Computed values

Task: estimate the PBEsol result for InGaAlN3 (P3m1) (+3.6% uniaxial strain along [11-20], other dimensions held).
Answer: harmonic mean of the directional hole effective masses 0.518 m_e, strain energy per atom 13.13 meV/atom and uniaxial tensile stress (negative in compression) 9.377 GPa

Q: What does MACE-MPA-0+D3(BJ) (machine-learned potential) give for monoclinic NbOI2 (No. 5) (-1% uniaxial strain along [001]) (remark: without LO-TO splitting)?
A: The highest-frequency Γ mode without LO–TO splitting is 455 cm-1.
As measured, unstrained NbOI2 (C2) has a highest zone-centre phonon of 612 cm⁻¹ (Raman).

Q: What does WC give for tetragonal ordered W0.5Mo0.5 (No. 141) (remark: doubtful: it includes the strain energy of another functional's geometry)?
A: The ΔE vs. Cmmm order is -0.029 meV/atom.

Task: estimate the PBE result for tetragonal MoAs (No. 109).
Answer: average volume per atom 16.6 Å³ per atom

Q: What does revPBE give for monoclinic Ni2Cu3 (No. 12) (+2% biaxial strain in the (001) plane, other dimensions held) (remark: doubtful)?
A: The mean density of states in a window of roughly ±0.2 eV centred on EF is 0.797 states/eV per atom.

Q: What does PBEsol give for orthorhombic B3NP2 (No. 44)?
A: The longitudinal sound velocity vl (polycrystalline) is 12.09 km/s, the speed of sound (shear waves, polycrystal) is 7.765 km/s and the elastic-constant Debye temperature TD is 1198 K.

Q: What does PBE give for tetragonal RbNaHI (No. 99)?
A: The static εr is 8.3.

Task: estimate the PBE result for trigonal Cd3SSe2 (No. 164) (remark: doubtful).
Answer: mean density of states in a window of roughly ±0.2 eV centred on EF 0.127 states/eV per atom

Q: What does PBE+D3(BJ) give for CrB-type CaSi?
A: The ΔEf is -0.59 eV atom⁻¹.
Measurements on CaSi (Cmcm) find a formation enthalpy of -99.2 kJ/mol, or -0.514 eV per atom (give or take 0.023, at 298 K, from vapour pressures by Knudsen effusion).

Task: estimate the PBE result for HfNbSe4 (P2/m) (at 4 GPa).
Answer: calculated band gap Eg 0.00 eV

Task: estimate the GW (G0W0@PBE) result for zinc-blende CdS (No. 216).
Answer: calculated band gap Eg 1.79 eV
Experiment gives it a band gap of 2.41 eV (cubic).

Q: What does MACE-MPA-0 (machine-learned potential) give for orthorhombic Re3Ru5 (No. 25)?
A: The softest optical mode frequency at q = 0 (negative if unstable) is 86.14 cm-1.

Q: What does PBE give for triclinic Y5Al3O12 (No. 2)?
A: The theoretical density is 5.186 g cm⁻³, the average nearest-neighbor distance is 1.997 Å, the length of lattice vector a is 5.301 Å, the unit-cell parameter b is 5.568 Å, the c-axis length is 7.786 Å and the mean first-shell distance at the Y site is 2.328 Å.

Task: estimate the PBE result for chalcopyrite MgSiAs2.
Answer: length of lattice vector a 5.967 Å, c-axis length 10.82 Å, theoretical density 3.486 g cm⁻³ and average nearest-neighbor distance 2.449 Å
As measured, MgSiAs2 (I-42d) has a = 5.908, c = 10.6 Å.

Q: What does LDA give for GePb4C5 (R3m)?
A: The ΔEf is 1.26 eV atom⁻¹.

Q: What does MACE-MPA-0+D3(BJ) (machine-learned potential) give for orthorhombic HfTi2GeO8 (No. 44)?
A: The average volume per atom is 10.8 Å³ per atom.